[PBEsol] AgCrF3 (space group I4/mcm): average volume per atom = 12.8 Å^3/atom
[r2SCAN] TaNb4N5 (space group P-6m2): average volume per atom = 10.9 Å^3/atom
[PBEsol] Ni2Pt (space group No. 71): average volume per atom = 12.1 Å^3/atom
[rev-vdW-DF2] CdPb3Cu2O6 (space group No. 99): average volume per atom = 15.8 Å^3/atom
[GFN1-xTB (tight binding)] titanium nitride, +3% uniaxial strain along [001]: average volume per atom = 9.3 Å^3/atom; vs lab value: unstrained TiN (Fm-3m): volume = 9.49 Å³/atom (diffraction)
[PET-OMat-S (machine-learned potential)] TiMn5Sn2 (space group No. 38): average volume per atom = 14.6 Å^3/atom
[PBEsol] lead selenide (space group No. 225), at 4 GPa: average volume per atom = 26.6 Å^3/atom; vs lab value: PbSe (Fm-3m) at ambient pressure: volume = 28.67 Å³/atom (298 K, diffraction)
[SevenNet-0+D3(BJ) (machine-learned potential)] Sb2STe2 (space group No. 8), at 4.5 GPa: average volume per atom = 25.9 Å^3/atom